Calculated properties

We ran HSE06+D3(BJ) on Sn(S) in monoclinic SO3 (space group P2_1/c) (1 out of 8) and found that its theoretical occupied-unoccupied gap is 3.356 eV, its total spin magnetic moment of the cell is 2 μ_B and its largest atomic spin magnetic moment is 0.768 μ_B.
We ran MACE-MPA-0 (machine-learned potential) on the (010) surface of K2SrCd2O4 (space group C2/m) (7.4 Å film) and found that its E_surf is 0.6 J/m².
We ran HSE06 hybrid DFT on N(O) (site 4 of 6) in trigonal magnesium oxide (MgO) (space group P3m1) (1 out of 24) (remark: doubtful) and found that its theoretical largest spacing between adjacent energy levels near the Fermi level is 2.334 eV. As measured, undoped MgO (Fm-3m) has a band gap of 7.8 eV.
We ran DFT-LDA on Se substituting for Nb in KNbO3 (space group Amm2) (1 in 6) and found that its theoretical largest spacing between adjacent energy levels near the Fermi level is 2.075 eV and its theoretical occupied-unoccupied gap is 0.000 eV.
When trigonal Al4N3P (space group P3m1) is calculated with PET-MAD-S 1.6 (machine-learned potential), the isotropic shear modulus μ (Hill approximation) is 80.06 GPa, the E_VRH is 204.5 GPa, the C11 is 244.9 GPa, the C12 is 93.85 GPa, the C13 is 99.18 GPa and the C33 is 313.5 GPa.
When a (010) slab of monoclinic Gd2Si2O7 (space group P2_1/c) (16.5 Å thick film) is calculated with HISS, the largest atomic spin magnetic moment is 6.926 μ_B.
When Bi(Mo) (site 3 of 3) in trigonal hafnium molybdenum nitride (HfMoN2) (space group P312) (1 out of 9) is calculated with HSE06 hybrid DFT, the energy of substitution is 5.5 eV.
When a 2D form of orthorhombic tantalum cobalt telluride (TaCoTe5) (space group Cmcm) (2 ML) is calculated with rVV10, the density of electronic states g(E) within roughly 0.2 eV on either side of the Fermi level is 0.605 states/eV per atom.
We ran SG4 on a (110) slab of tetragonal hafnium tantalum carbide (HfTaC2) (space group P4/nmm) (6.8 Å thick film) and found that its electron work function is 3.4 eV.
We ran r2SCAN meta-GGA on a neutral La vacancy in La2MnPt4Si3 (space group P-4m2) (30-atom cell, from the pure elements) (remark: not the ground state) and found that its formation energy is 4.4 eV.
When neutral V(Sn) in tetragonal Cs2SnBr4I2 (space group I4/mmm) (36 atoms per supercell, pure elements as reference) is calculated with DFT-LDA (remark: doubtful: it includes the strain energy of another functional's geometry), the formation energy is 3.3 eV.
When a (10-10) slab of trigonal CoPt2Ni3 intermetallic (space group P-3m1) (4.6 Å thick film) is calculated with r2SCAN meta-GGA, the density of electronic states g(E) within roughly 0.2 eV on either side of the Fermi level is 0.978 states/eV per atom, the spin polarization near EF is -64.21 % and the largest atomic spin magnetic moment is 2.220 μ_B.